First-principles data

When rhombohedral K5CuSbAs (R3m, #160) is calculated with DFT-LDA, the computed Eg is 0.50 eV.
We ran PET-OMAD-S (machine-learned potential) on tetragonal WVSi2 (P4mm, #99) and found that its mean atomic volume is 13.3 Å³ per atom.
We ran r²SCAN+D4 on trigonal selenium (P3121, #152) ((10-10) in-plane biaxial strain of -1%) and found that its mean atomic volume is 27.3 Å³ per atom. As measured, unstrained Se (P3221) has a volume of 27.10 Å³/atom (diffraction).
We ran HSE on wurtzite beryllium oxide and found that its computed Eg is 9.53 eV. Experimentally, it has a band gap of 10.6 eV.
When rhombohedral BaCaAuGa (R3m, #160) is calculated with TM (remark: doubtful: it includes the strain energy of another functional's geometry), the heat of formation is -0.44 eV/atom.
We ran r²SCAN on HfTi2Al4 (I4/mmm) and found that its average DOS within approximately ±0.2 eV of the Fermi level is 0.666 states/eV per atom.
When tetragonal Na2RbPS4 (I-42m, #121) is calculated with DD-RSH-CAM, the computed lowest direct bandgap is 5.116 eV.
When orthorhombic BaSr3Bi2O (Immm, #71) is calculated with HSE (remark: doubtful: the cell and its end members may not have kept one structure), the Ba4Bi2O–Sr4Bi2O mixing energy (I4/mmm endmembers as reference) is 53.34 meV/atom.
We ran GGA-PBEsol on orthorhombic RbKAlF5 (Pmmm, #47) (strained +4.5% in shear between [010] and [100]) and found that its computed Eg is 6.48 eV.
We ran GGA-PBEsol on orthorhombic LuCu4Ga (Cmmm, #65) and found that its heat of formation is -0.29 eV/atom.
We ran PET-MAD-S 1.6 (machine-learned potential) on GeSi2C2Sn (P3m1) and found that its heat of formation is 0.45 eV/atom.
When tetragonal RbKAu2C4 (I4/mmm, #139) is calculated with GW (G0W0 from r²SCAN), the computed Eg is 3.55 eV.
When orthorhombic GeTiO4 (Pmc21, #26) is calculated with GGA-PBEsol (remark: doubtful: two programs disagree under PBEsol), the mean atomic volume is 13.4 Å³ per atom.
We ran AM05 on W2GaC (P63/mmc) (at 1.5 GPa) and found that its mean atomic volume is 12.9 Å³ per atom.
When NaLi2O3 (R32) is calculated with AFQMC, the atomisation energy per atom is 3.418 eV/atom.
We ran r²SCAN on rhombohedral Mg7S2Se3Te2 (R3m, #160) ((0001) in-plane biaxial strain of -1%) and found that its lowest optical phonon frequency at Γ (imaginary shown as negative) is 24.27 cm⁻¹.
When karelianite (vanadium sesquioxide) ((10-10) in-plane biaxial strain of -2%) is calculated with HSE (remark: doubtful), the mean atomic volume is 9.9 Å³ per atom. In the lab, unstrained V2O3 (R-3c) shows a volume of 9.91 Å³/atom (diffraction).
We ran MS-PBEl on tetragonal LaCuSb (I41md, #109) and found that its mean atomic volume is 24.5 Å³ per atom.
When Ti3AuN (Pm-3m) (+1% biaxial strain in the (001) plane) is calculated with HSE, the mean atomic volume is 13.9 Å³ per atom.
We ran r²SCAN on tetragonal MgWPd6 (P4/mmm, #123) and found that its bulk resistivity at room temperature is 38.6 μΩ cm.
When tetragonal CuAl2AsS2 (I-4m2, #119) is calculated with WC, the lowest optical phonon frequency at Γ (imaginary shown as negative) is 73.35 cm⁻¹.
We ran r²SCAN on triclinic Al7P4Sb2As (P1, #1) and found that its mean atomic volume is 23.1 Å³ per atom.
When tetragonal Mn2CoAl (P4mm, #99) is calculated with SCAN, the average DOS within approximately ±0.2 eV of the Fermi level is 0.548 states/eV per atom, the mean Fermi velocity ⟨vF⟩ is 3.078 10⁵ m/s, the spin polarisation of the electronic states near the Fermi level is -10.54 % and the largest local spin magnetic moment μ_spin is 3.262 Bohr magnetons.
We ran PBEsol+DMFT on hexagonal Ti3Sn and found that its maximum PM-phase persistent d-shell moment is 0.268 Bohr magnetons, its maximum instantaneous local moment of a d shell is 1.693 Bohr magnetons and its m*/m_band is 1.298.